PET-MAD-S 1.6 (machine-learned potential) gives GaAlB2N4 in P3m1 a cell volume per atom of 8.4 Å³ per atom.

LDA gives ordered Sc₀.₇₅In₀.₂₅N in R3̄m a cell volume per atom of 11.3 Å³ per atom.

PBE gives WSi3O8 in C2 a cell volume per atom of 16.8 Å³ per atom.

PBE predicts that Al₂GaSb₃ in P3m1 has a cell volume per atom of 30.0 Å³ per atom.

In experiments on RbO4I (I41/a), the volume is 19.04 Å³/atom (diffraction). PBE gives RbO₄I in F4̄3m a cell volume per atom of 26.0 Å³ per atom.

PET-MAD-S 1.6 (machine-learned potential) predicts that Mg2Zn3S4Se in R3m (+1.5% biaxial strain in the (0001) plane) has a cell volume per atom of 21.9 Å³ per atom.

Stillinger-Weber (force field) predicts that ordered HgS₀.₅Se₀.₅ in P3m1 (-2.4% isotropic strain within the (0001) plane) has a cell volume per atom of 25.9 Å³ per atom.

PBEsol gives ordered AgCl₀.₈Br₀.₂ in C2/m (+3% isotropic strain within the (001) plane) a cell volume per atom of 21.0 Å³ per atom.

PBE+D3(BJ) predicts that ZrNI in R-3m (-1% biaxial strain in the (0001) plane) has a cell volume per atom of 20.3 Å³ per atom.

PET-OMat-S+D3(BJ) (machine-learned potential) gives ZrHf₂O₆ in I4/mmm (external pressure of 8 GPa) a cell volume per atom of 10.5 Å³ per atom.

Experiment gives unstrained AuKO2 (Pmmm) a volume of 15.75 Å³/atom (diffraction). MACE-MPA-0 (machine-learned potential) predicts that AuKO₂ in Cmcm (under uniaxial strain of +1% in the [001] direction) has a cell volume per atom of 21.0 Å³ per atom.

PBEsol gives NiCo₂RuSi₈ in R3m (under uniaxial strain of -1.5% in the [112̄0] direction) a cell volume per atom of 13.1 Å³ per atom.